Simulation summary

SiPN in Pm by HSEsol -> magnetic moment per atom 0.00 Bohr magnetons per atom
Hg2CdO3 in Ama2 by r2SCAN+rVV10 -> ΔEf -0.73 eV atom⁻¹
AgMnCl3 in Pm-3m by r2SCAN+U+rVV10 fit to orders -> magnon bandwidth from energy mapping 25 meV, Weiss temperature θ from a fit to spin-configuration energies -299 K, spin-wave velocity (total-energy mapping) 10.6 km s⁻¹
KY2CuS4 in Cmcm by r2SCAN+rVV10 -> density ρ 3.79 g/cm³, E_compound − E_competing phases -23 meV/atom, cohesive energy 5.20 eV atom⁻¹
LaAuOS in P4/nmm by r2SCANh -> V/N 18.6 Å³/atom
LaAc3Fe4O12 in Pm by r2SCAN linear response, mean field -> molecular-field Néel point from a linear-response calculation 944 K
stannite-type Cu2CdSiTe4, element: Cu by PBEsol, harmonic -> single-axis r.m.s. vibration amplitude of copper at 298 K calculated with the PBEsol functional 0.133 Å
Ag3Ni2F7 in I4/mmm by r2SCAN+U -> maximum local magnetic moment 1.72 μB, magnetic polarization J 0.00 T, energy gain of the FM state over the most stable alternative spin configuration -66 meV per magnetic atom
Zr2O(PO4)2 in I4/m by r2SCAN -> density ρ 2.39 g/cm³, E_compound − E_competing phases 84 meV/atom, cohesive energy 6.37 eV atom⁻¹
PbMo6Se8 in R-3 by r2SCAN -> ΔEf -0.61 eV atom⁻¹
CaBePCl in P-3m1 by r2SCAN -> magnetic moment per atom 0.00 Bohr magnetons per atom
Mn2CrWO6 in P1 by r2SCAN+U -> maximum local magnetic moment 4.11 μB, magnetic polarization J 0.62 T, energy gain of the FM state over the most stable alternative spin configuration -35.6 meV per magnetic atom
LiCuMnS2 in P21/m by r2SCAN -> density ρ 3.78 g/cm³, E_compound − E_competing phases 20 meV/atom, cohesive energy 3.87 eV atom⁻¹
beta-Zr2N2S by r2SCAN -> magnetic moment per atom 0.00 Bohr magnetons per atom
BiNi3O6 in Cmcm by HSE06 -> calculated direct band gap 1.19 eV
chalcopyrite AgGaSe2 by PBE -> V/N 25.7 Å³/atom [experiment: volume = 24.26 Å³/atom (diffraction)]
LuCuTe2 in P3m1 by r2SCAN -> compression modulus 56 GPa
CsInTe2 in I4/mcm by r2SCAN -> ion-clamped dielectric constant (r²SCAN) 6.07
Li4Zn3O5 in I-4m2 by PBE -> magnetic moment per atom 0.00 Bohr magnetons per atom
CsRbGeF6 in P3m1 by PBEsol, quasi-harmonic to first order -> PBEsol coefficient of linear thermal expansion (CLTE) at 300 K, averaged over the three axes 42.8 ppm/°C, thermodynamic Gruneisen parameter γth from PBEsol at T = 300 K 0.71, PBEsol thermal pressure coefficient at 300 K 1.45 MPa/K
CoMnTeO6 in P42nm by a test of r2SCAN+U's magnetic order (no splitting calculated) -> HSE06-calculated average altermagnetic (AM) splitting of opposite-spin bands 0.000 eV
WNiP in P-62m by r2SCAN -> density ρ 12.45 g/cm³, E_compound − E_competing phases 52 meV/atom, cohesive energy 5.69 eV atom⁻¹, electronic DOS g(EF) 0.80 per eV per atom
Tl2Hg3S4 in C2/c by HSE06 -> calculated band gap 1.87 eV [experiment: optical gap = 2.05 eV (at an unstated temperature)]
La3Zn11 in Immm by PBE -> V/N 19.8 Å³/atom